Simulation summary

[r2SCAN meta-GGA] Ag₁₁ZnV₁₂F₇₂ (C2/m): formation energy = -2.6 eV/atom
[r2SCAN+rVV10] Y₃BiS₆ (P2₁/m): formation energy = -1.9 eV/atom
[r2SCAN meta-GGA] Sr₂Ni₁₂As₇ (P6̄): formation energy = -0.4 eV/atom
[HSE06 hybrid DFT] TiVO₄ (C222₁): formation energy = -2.9 eV/atom
[r2SCAN meta-GGA] LaCo₂Ge₂ (I4/mmm): formation energy = -0.5 eV/atom
[r2SCAN meta-GGA] zinc oxalate (ZnC₂O₄) (P2₁/c): formation energy = -1.3 eV/atom [observed: formation enthalpy -984.7 kJ/mol (powder)]
[r2SCAN meta-GGA] Pd₈Sb₃ (R3̄c): formation energy = -0.5 eV/atom
[r2SCAN+rVV10] Rb₄OI (Cmcm): formation energy = -1.1 eV/atom
[r2SCAN meta-GGA] RbGa₇ (R3̄m): formation energy = -0.1 eV/atom
[r2SCAN meta-GGA] SrSnGeO5 (P-1): formation energy = -2.3 eV/atom
[r2SCAN meta-GGA] Zr₂Al₄C₅ (R3̄m): formation energy = -0.5 eV/atom
[r2SCAN meta-GGA] Li2Ag4In3 (C2/m): formation energy = -0.2 eV/atom
[r2SCAN meta-GGA] Au₂Ga₂Sb (P3̄m1): formation energy = 0.0 eV/atom
[r2SCAN meta-GGA] YBiO₃ (Cc): formation energy = -2.5 eV/atom
[r2SCAN meta-GGA] ZrNbPd6 (P4/mmm): formation energy = -0.5 eV/atom
[r2SCAN meta-GGA] Fe8Co2Ga (C2/m): formation energy = -0.1 eV/atom
[r2SCAN meta-GGA] TaW₄Mo₄ (I4/mmm): formation energy = -0.1 eV/atom
[r2SCANh] Ag2ZnSnSeS3 (Cm): formation energy = -0.5 eV/atom
[r2SCAN+rVV10] VCd₃Zn₄Sn₈Sb₁₆ (P1): formation energy = 0.0 eV/atom
[r2SCAN meta-GGA] RbNb₃O₈ (P2₁/m): formation energy = -2.8 eV/atom
[r2SCAN+rVV10] Ag2PbHgSe2S2 (C2): formation energy = -0.2 eV/atom
[r2SCAN meta-GGA] Sc₄NiRh₃ (P4/mmm): formation energy = -0.9 eV/atom
[r2SCAN meta-GGA] Sr₂Ru₂O₇ (Fd3̄m): formation energy = -1.9 eV/atom
[HSEsol] PbIn₁₆Ge₇Te₃₂ (I4̄): formation energy = -0.2 eV/atom
[HSE06+D3] Ba₂CdAs₂ (Cmc2₁): formation energy = -1.1 eV/atom
[HSE06+D3] trigonal GST-147: formation energy = -0.1 eV/atom [observed: formation enthalpy -135.32 kJ/mol (layered tetradymite-like, 298 K, silver-saturated, extrapolated from 455-505 K, EMF of galvanic cells)]
[r2SCAN meta-GGA] CaNbO₄ (P1̄): formation energy = -2.9 eV/atom
[r2SCAN+rVV10] Y₃MnAu₅ (R3̄): formation energy = -0.8 eV/atom
[r2SCAN+rVV10] Y₄BCl₅ (C2/m): formation energy = -2.0 eV/atom
[r2SCAN meta-GGA] Na₃InS₃ (C2/c): formation energy = -1.2 eV/atom
[r2SCAN meta-GGA] TaMn3Pt12 (P4/mmm): formation energy = -0.6 eV/atom
[r2SCAN+U] NaLi₂MnO₄ (Pmn2₁): formation energy = -1.9 eV/atom